We ran r²SCAN+U on F₆FeLu [Fm3̄m, #225] (remark: the magnetic order is undecided) and found that its magnetic moment is 0.00 μB per atom. When Se₃TaTl [P6₃mc, #186] is calculated with HSEsol, the mass density is 7.77 g/cm^3. We ran r²SCAN on Cl₆Li₂Tc [P3̄1c, #163] and found that its average volume per atom is 21.2 Å^3/atom. When BeEr₂Re₂Si₃ [Cmcm, #63] is calculated with r²SCAN, the formation enthalpy is -0.24 eV/atom. We ran r²SCAN+rVV10 on F₄K₂Ni [I4/mmm, #139] and found that its mass density is 3.45 g/cm^3, its signed distance to the hull of all other phases (positive above) is -5 meV/atom and its cohesive energy of the solid is 4.24 eV/atom. When CdF₆Fe₂ [C2/c, #15] is calculated with r²SCAN, the largest atomic magnetic moment is 3.55 Bohr magnetons, the spontaneous magnetization is 0.00 T and the energy of the lowest non-ferromagnetic order relative to the ferromagnetic state is -13 meV per magnetic atom. We ran r²SCAN+rVV10 on KInSe2 [R-3m] and found that its formation enthalpy is -1.06 eV/atom. When ScMgAg [I4mm] is calculated with r²SCAN, the average volume per atom is 20.6 Å^3/atom. When corundum-type V2O3 [R-3c] is calculated with GGA-PBE, the mass density is 5.07 g/cm^3, the signed distance to the hull of all other phases (positive above) is -25 meV/atom, the cohesive energy of the solid is 6.30 eV/atom and the DOS at EF is 0.69 per eV per atom. Experiment gives it a density of 4.87 g/cm³ (corundum, given as specific gravity) and a cohesive energy of 6.21 eV per atom (heats of formation). When KMn3AsSe2 [Immm] (transition: Néel) is calculated with r²SCAN linear response, Monte Carlo, the linear-response Néel temperature TN is 490 K. When CuEr₂Ge₄O₁₂ [P1̄, #2] is calculated with GGA-PBE, the average volume per atom is 13.5 Å^3/atom. Experiment gives CuEr2Ge4O12 (P-1) a volume of 13.07 Å³/atom (diffraction). We ran GGA-PBE on CaN₂Si [I4̄2d, #122] and found that its formation enthalpy is -1.20 eV/atom. When Fe2HfAl [Fm-3m] (no spin) is calculated with r²SCAN, the average volume per atom is 13.3 Å^3/atom. When orthorhombic perovskite AlO₃Sc is calculated with r²SCAN, the mass density is 4.29 g/cm^3, the signed distance to the hull of all other phases (positive above) is 14 meV/atom and the cohesive energy of the solid is 6.80 eV/atom. Experiment gives it a density of 4.28 g/cm³ (perovskite). When B₄ReW₃ [Imm2, #44] (spin polarization neglected) is calculated with r²SCAN, the formation enthalpy is -0.29 eV/atom. When Au₇Pd₂Sc₃ [P4/mmm, #123] (spin polarization neglected) is calculated with r²SCAN, the bulk modulus B is 138 GPa. When N₄WZn₃ [P4̄3m, #215] is calculated with r²SCAN, the average volume per atom is 12.1 Å^3/atom. We ran r²SCAN+rVV10 on Cl₄GdNa [P1̄, #2] (remark: the magnetic order is undecided) and found that its magnetic moment is 0.00 μB per atom. When Pd₂SbY [Fm3̄m, #225] is calculated with r²SCAN+rVV10, the magnetic moment is 0.00 μB per atom. When Cl₄InY [P2/c, #13] is calculated with r²SCAN+rVV10, the calculated minimum direct band gap is 3.70 eV. When Ag₅Cu₃S₄ [C2/m, #12] is calculated with r²SCANh, the formation enthalpy is -0.21 eV/atom. We ran GGA-PBE on Mn₃NZn [Pm3̄m, #221] and found that its formation enthalpy is -0.21 eV/atom. We ran HSE on Ca3InGeI5 [P3m1] and found that its calculated minimum direct band gap is 1.40 eV. We ran r²SCAN+U on CoB2O4 [Pc] and found that its average volume per atom is 8.5 Å^3/atom. We ran GW (G0W0@r²SCAN) on Sr2Sb2O2Se3 [C2/c] (start: r²SCAN) and found that its calculated band-gap energy is 2.51 eV. Experimentally, Sr2Sb2O2Se3 (P21/c) has a band gap of 1.72 eV (powder, diffuse reflectance). We ran r²SCAN0 on AlAsO₄ [I4̄, #82] and found that its formation enthalpy is -2.22 eV/atom. Measurements on AlAsO4 (P3121) find a formation enthalpy of -1431.1 kJ/mol (298.15 K). When Be₂Fe₇ [R3̄, #148] is calculated with r²SCAN, the average volume per atom is 10.8 Å^3/atom. We ran GGA-PBE on Li₂SrTe₂ [P3̄m1, #164] and found that its mass density is 4.08 g/cm^3 and its cohesive energy of the solid is 3.26 eV/atom. When B₄NiY [I4/mmm, #139] is calculated with r²SCAN, the average volume per atom is 10.0 Å^3/atom. When AsLi₂Rb [Pmmn, #59] is calculated with r²SCAN, the formation enthalpy is -0.71 eV/atom. When Co₃FeP₂Sc₂ [Amm2, #38] is calculated with GGA-PBE, the formation enthalpy is -0.81 eV/atom. We ran GGA-PBE on ClReS [C2/m, #12] and found that its magnetic moment is 0.00 μB per atom.